DFT results

KTaO3 (Pm-3m)
functional: MACE-MPA-0 (machine-learned potential)
average volume per atom: 13.1 Å³/atom
lab value: volume = 12.69 Å³/atom (298 K, diffraction)